Simulation summary

hybrid DFT (HSE06) run on Hg2AlPSe2 (Cc) finished: volume = 25.8 Å³/atom
DFT (r2SCAN) run on rhombohedral ZrNF (zirconium nitride fluoride) (R-3m, no. 166) finished: volume = 11.8 Å³/atom
DFT (r2SCAN) run on ScO(CO2)(OH) (C2/m) finished: volume = 12.9 Å³/atom
r²SCAN+rVV10 run on monoclinic LaAg(IO3)4 (Cc, no. 9) finished: volume = 15.9 Å³/atom
DFT (r2SCAN) run on rhombohedral Rh3In2Se2 (R-3m, no. 166) finished: volume = 18.8 Å³/atom
DFT (r2SCAN) run on monoclinic Ge3P2 (C2/m, no. 12) finished: volume = 24.2 Å³/atom
r²SCAN+D4 run on CdZrN2 (P3m1) finished: volume = 13.8 Å³/atom
vdW-DF-cx run on tetragonal Ag3AuBr4 (P-42m, no. 111) finished: volume = 25.2 Å³/atom
r²SCAN+rVV10 run on orthorhombic SnO (tin monoxide) (Cmce, no. 64) finished: volume = 17.7 Å³/atom; vs observed: SnO (P4/nmm): volume 17.46 Å³/atom (diffraction)
r²SCAN+rVV10 run on tetragonal SrZnSbF (P4/nmm, no. 129) finished: volume = 21.4 Å³/atom
DFT-PBEsol run on tetragonal Zr2Tc (I4/mmm, no. 139) finished: volume = 18.8 Å³/atom
LAK run on LiMg4AlP4 (C2/m) finished: volume = 18.4 Å³/atom
r²SCAN+rVV10 run on tetragonal RbTlCl2 (P4/mmm, no. 123) finished: volume = 28.2 Å³/atom
DFT (r2SCAN) run on Pt3Ga (P4/mbm) finished: volume = 15.1 Å³/atom; vs observed: volume 14.76 Å³/atom (diffraction)
DFT (r2SCAN) run on orthorhombic Li2TiO3 (lithium metatitanate) (Immm, no. 71) finished: volume = 8.6 Å³/atom; vs observed: Li2TiO3 (C2/c): volume 8.86 Å³/atom (diffraction)
DFT (r2SCAN) run on orthorhombic Ca3Ga8 (Immm, no. 71) finished: volume = 21.3 Å³/atom